Calculated properties

formula; symmetry; case; expt.; functional; VRH Poisson's ratio; longitudinal sound speed in the polycrystalline material [km s⁻¹]; vt (polycrystal) [km s⁻¹]; ΘD (elastic) [K]
zincblende BeSe; -; at p = 12 GPa; -; PBEsol; 0.289; 6.490; 3.538; 476.7
alpha-Sn; Fd3̄m; at p = 2 GPa; "Sn (I41/amd) at ambient pressure: Poisson's ratio 0.36, longitudinal speed of sound 3380 m/s (293 K), transverse speed of sound 1.67 km/s (293 K, isotropic solid); Sn (gray, Fd-3m) at ambient pressure: Debye temperature 210 K (calorimetric, low-temperature limit)"; PBEsol; 0.312; 3.697; 1.931; 199.5
diamond cubic Si; Fd-3m; at 2 GPa; "Si (Fd-3m) at ambient pressure: Poisson's ratio 0.22 (polycrystal, polysilicon), longitudinal speed of sound 8.95 km/s (298 K, isotropic average from elastic moduli), transverse speed of sound 5.84 km/s (approximate, anisotropic); Si (diamond, Fd-3m) at ambient pressure: Debye temperature 625 K (mean value)"; PBE; 0.232; 8.838; 5.218; 634.1
monoclinic NbMo₃; P2/m; -; -; r2SCAN; 0.312; 6.312; 3.302; 435.2